Q: What does GGA-PBEsol give for Mn3Fe4 (R-3m, No. 166)?
A: The volume is 10.7 A^3/atom.

Task: estimate the PET-OMat-S (machine-learned potential) result for InAlSb2 (P-4m2).
Answer: volume 33.2 A^3/atom

Task: estimate the GGA-PBE result for Mg5AlZn2 (Amm2).
Answer: volume 19.5 A^3/atom

Task: estimate the GGA-PBEsol result for TlAlSSe (R3m, No. 160).
Answer: volume 21.7 A^3/atom

Q: What does PET-OMat-S (machine-learned potential) give for BaSrZn2O2S2 (Amm2, No. 38)?
A: The volume is 19.2 A^3/atom.

Q: What does GGA-PBE give for 4H-zinc sulfide (P6_3mc, No. 186)?
A: The volume is 20.1 A^3/atom.
In experiments on ZnS (P63mc), the volume is 19.81 Å³/atom (4-layer polytype, diffraction).

Task: estimate the PET-OMAD-S (machine-learned potential) result for YSc2AlN4 (Cm, No. 8).
Answer: volume 11.3 A^3/atom

Task: estimate the r²SCAN result for argutite (germanium dioxide).
Answer: volume 9.3 A^3/atom
Experimentally, it has a volume of 9.26 Å³/atom (diffraction).

Q: What does GGA-PBEsol give for rhodium silicide (P2_1/c, No. 14)?
A: The volume is 13.2 A^3/atom.
Experimentally, RhSi (P21/c) has a volume of 13.04 Å³/atom (diffraction).

Task: estimate the LDA result for W2MoReS8 (Pmm2, No. 25).
Answer: volume 16.9 A^3/atom

Task: estimate the SevenNet-l3i5 (machine-learned potential) result for BaMn2Sb2 (I4/mmm) (remark: not the ground state).
Answer: volume 26.9 A^3/atom

Q: What does SevenNet-0 (machine-learned potential) give for Ba2LaTaO6 (C2/m)?
A: The volume is 16.6 A^3/atom.

Task: estimate the PET-OMat-S (machine-learned potential) result for MgHf2N3I (P4/mmm).
Answer: volume 15.1 A^3/atom

Q: What does SevenNet-0 (machine-learned potential) give for HfZrTiGeO8 (P2)?
A: The volume is 12.9 A^3/atom.

Q: What does MACE-MPA-0 (machine-learned potential) give for CoPt2Ni (Pmmm)?
A: The volume is 13.5 A^3/atom.

Task: estimate the LDA result for PbGeTi2O6 (I4mm, No. 107) (remark: doubtful: it relaxed to a cell whose proportions differ from the given one's by over 8%).
Answer: volume 12.2 A^3/atom

Task: estimate the PET-OMat-S (machine-learned potential) result for Zn2Al3CrS8 (R-3m, No. 166).
Answer: volume 18.2 A^3/atom

Q: What does r²SCAN give for ZrTi2 (P-6m2, No. 187)?
A: The volume is 18.9 A^3/atom.

Q: What does GGA-PBE give for gold (R-3m, No. 166)?
A: The volume is 18.0 A^3/atom.
In the lab, Au (Fm-3m) shows a volume of 16.88 Å³/atom (293 K, diffraction).

Task: estimate the PET-OMAD-S (machine-learned potential) result for HfNbCN (P4/mmm, No. 123).
Answer: volume 11.3 A^3/atom

Task: estimate the PBE+D3(BJ) result for antimony selenide (Pnma, No. 62).
Answer: volume 26.3 A^3/atom
As measured, Sb2Se3 (Pnma) has a volume of 27.09 Å³/atom (diffraction).

Q: What does r²SCAN give for LaZn3Si2 (P6/mmm)?
A: The volume is 18.1 A^3/atom.

Task: estimate the GGA-PBE result for K2LiLaCl6 (Fm-3m).
Answer: volume 30.1 A^3/atom

Task: estimate the SevenNet-0 (machine-learned potential) result for orthorhombic-I HfO2 (Pbca).
Answer: volume 11.7 A^3/atom
As measured, it has a volume of 11.04 Å³/atom (diffraction).